{"formula": "Zr4RuOs3", "sg": "I4/mmm", "xc": "r²SCAN", "enthalpy of formation [eV atom⁻¹]": -0.65}
{"formula": "HgCaOBr2", "sg": "P21/c", "xc": "r2SCAN+rVV10", "calculated band-gap energy [eV]": 2.50}
{"formula": "tetragonal Bi2Pd", "case": "compare: structure", "xc": "RPBE against the same structure", "relative energy ΔE_RPBE with respect to the trial's reported lower-energy structure [meV atom⁻¹]": 52}
{"formula": "defect chalcopyrite Al2HgS4", "xc": "r²SCAN", "largest squared coupling factor of the longitudinal thickness mode [%]": 2.3, "highest longitudinal piezoelectric charge constant [pC/N]": 7.0, "piezoelectric coefficient e_33 along the direction of its maximum [C m⁻²]": 0.42, "maximum effective transverse piezoelectric coefficient e31,f [C m⁻²]": 0.42, "maximum piezoelectric voltage constant g_33 [mV m/N]": 76.0, "(e31,f²/ε)_max [GPa]": 1.9}
{"formula": "PdRbPS4", "sg": "I4/mcm", "xc": "r²SCAN", "optical dielectric constant": 4.20}
{"formula": "GeF2", "sg": "P212121", "xc": "HSE06", "net spin moment [μB per atom]": 0.00}
{"formula": "Hg3SiSe2F6", "sg": "P-3m1", "xc": "r2SCAN+D4", "enthalpy of formation [eV atom⁻¹]": -1.99}
{"formula": "K2NaBa2Bi3", "sg": "I-42m", "xc": "r2SCAN+rVV10", "net spin moment [μB per atom]": 0.00}
{"formula": "HfMo8Ga", "sg": "P4/m", "case": "no spin", "xc": "r²SCAN", "mass density [g cm⁻³]": 10.56, "cohesive energy of the solid [eV atom⁻¹]": 5.47, "DOS at the Fermi level [per eV per atom]": 0.617}
{"formula": "NaCl3 (sodium trichloride)", "sg": "R-3m", "xc": "r²SCAN", "ε_∞ (r2SCAN)": 3.09}
{"formula": "LaTlSe2", "sg": "P63/mmc", "xc": "r2SCAN+rVV10", "largest principal effective mass of holes [m_0]": 0.49, "vertical energy spacing from the valence band edge to the next band below [eV]": 0.51, "minimum energy separation to the next conduction band for states near the CBM [eV]": 0.00, "minimum energy spacing between the highest and second-highest valence bands near the band edge [eV]": 0.15, "energy of the lowest opposite-spin conduction state above the conduction band minimum [eV]": 0.00, "magnitude of the exchange splitting of the valence band edge [eV]": 0.00}
{"formula": "Sc2SrPo4", "sg": "P2/c", "xc": "r2SCAN+rVV10, averaged at 300 K", "average effective mass of holes [m_0]": 0.31}
{"formula": "TlNbSBr4", "sg": "C2", "xc": "r²SCAN", "net spin moment [μB per atom]": 0.00}
{"formula": "ordered Mg0.5Zn0.5PtSn", "sg": "I-42d", "xc": "r2SCAN+rVV10, from the optical spectrum", "free-carrier plasma energy [eV]": 7.04}
{"formula": "RaBaNH", "sg": "R-3m", "xc": "r²SCAN", "ε_∞ (r2SCAN)": 6.34}
{"formula": "SnZn4CsAs2", "sg": "P4/mmm", "case": "wavelength: 633, thickness: 10", "xc": "r²SCAN", "smallest principal plasma frequency ħω_p [eV]": 0.45, "photon-energy span of the optically clear window above the lowest-lying plasmon mode [eV]": 0.00, "reflectance (633 nm) [%]": 32, "negative of the ratio of the real to the imaginary part of the permittivity at 633 nm": 0.00, "lightness in CIE L*a*b* colour space": 69, "colour coordinate a*": -4}
{"formula": "Mg2Cu", "sg": "Pnma", "xc": "LDA", "volume per atom [Å3/atom]": 16.6, "experiment": "Mg2Cu (Fddd): volume = 18.22 Å³/atom (diffraction)"}
{"formula": "TlPbI3", "sg": "Cmcm", "xc": "r2SCAN+rVV10", "wavenumber of the softest optical phonon [cm^-1]": 14, "maximum phonon frequency ω_max [cm^-1]": 119}
{"formula": "SnNaP", "sg": "R3m", "xc": "HSE06+D3", "enthalpy of formation [eV atom⁻¹]": -0.35}
{"formula": "KSiPTe", "sg": "Cc", "xc": "r2SCAN+rVV10", "volume per atom [Å3/atom]": 30.0}
{"formula": "Ga8S9", "sg": "P-3m1", "xc": "r²SCAN", "optical dielectric constant": 5.62, "frequency of the softest optical mode at the Brillouin-zone center [cm^-1]": 6, "maximum phonon frequency ω_max at Γ (with NAC) [cm^-1]": 452}
{"formula": "Ti2O3(OH)2·2H2O", "sg": "Fmm2", "xc": "r2SCAN+rVV10", "volume per atom [Å3/atom]": 8.8}
{"formula": "AlZnRbP2", "sg": "P3m1", "case": "temperature: 300", "xc": "r²SCAN", "thermal-conductivity-weighted median phonon mean free path at 300 K from r2SCAN BTE calculations [nm]": 17.7}
{"formula": "PbMg2As2", "sg": "P-3m1", "xc": "HSE06 with spin-orbit coupling", "energy gap E_g from HSE06 with spin-orbit interaction [eV]": 0.48, "E_inv (HSE06, negative for inverted bands) [eV]": 0.48, "topological energy gap from the HSE06 hybrid functional [eV]": 0.00}